RaPdF4 in P42/mmc by HSE06 => calculated band gap 2.97 eV
LiCaAs in P63/mmc, no. 194 by HSE06 => calculated band gap 1.68 eV
CsRbO in Pnma, no. 62 by HSE06 => calculated band gap 2.61 eV
NiPtAl3 in P21/m, no. 11 by r²SCAN => calculated band gap 0.00 eV
NaSc2I6 in P3, no. 143 by HSE06 => calculated band gap 1.30 eV
CdGa4As4S in R3m, no. 160 by HSE06 => calculated band gap 1.24 eV
Rb2CaH4 in I4/mmm, no. 139 by r²SCAN => calculated band gap 3.79 eV
Na4CuAuAs2 in C2/m, no. 12 by HSE06 => calculated band gap 1.08 eV
TlAuBr2Cl2 in C2/c by r2SCAN+rVV10 => calculated band gap 1.64 eV
RbK2VO4 in Ccc2 by HSE06 => calculated band gap 5.55 eV
Ba2TiPoO6 in R3 by HSE06 => calculated band gap 3.06 eV
NaBe2N2 in I4/mcm, no. 140 by HSE06 => calculated band gap 0.00 eV
CsLiLu2Se4 in R-3m by r2SCAN+rVV10 => calculated band gap 2.00 eV
Cs2IBr in P4/mmm by HSE06 => calculated band gap 4.69 eV
2H-WTe2 by HSE06 => calculated band gap 1.48 eV; vs observed: WTe2 (6-layer polytype, Pmn21): band gap = 0.03 eV (film, doped, 2 layers, 10 K, ARPES)
CsMnCu3As2 in P-3m1, no. 164 by r2SCAN+rVV10 => calculated band gap 0.00 eV
TaPt in P4/mmm, no. 123 by PBE => calculated band gap 0.00 eV; vs observed: TaPt (phase not stated): band gap = 0 eV (a metal, no gap)
K2Pt5Cl12 in P-1, no. 2 by HSE06 => calculated band gap 2.68 eV
CaZnOS in P63mc, no. 186 by r2SCANh => calculated band gap 3.82 eV; vs observed: band gap = 4.27 eV (powder, diffuse reflectance)
LuBiF6 in P-6, no. 174 by HSE06 => calculated band gap 6.84 eV
SrCu2O3 in Cmmm by HSE06 => calculated band gap 2.94 eV
LaLu2O4I in Cmcm, no. 63 by PBE => calculated band gap 3.72 eV
CuMn2Ti2O6(OH)4 in P21/c, no. 14 by PBE0 => calculated band gap 4.18 eV
rutile PtO2 in P42/mnm, no. 136 by HSE06+D3 => calculated band gap 0.74 eV; vs observed: PtO2 (P-3m1): band gap = 1.8 eV (nanostructure, quoted from Jin et al.)